DFT results

NaCa (space group P4/mmm, tetragonal), same cell size and shape as SrCa by DFT-PBEsol -> calculated electronic band gap 0.00 eV
AsP (space group Cmc21) by HSE06@PBE (remark: doubtful: the gap is so narrow that the bands may be crossed or inverted) -> calculated electronic band gap 0.12 eV [experiment: P0.5As0.5 (alloy, Cmce): band gap 0.26 eV (absorption edge from polarised infrared reflection)]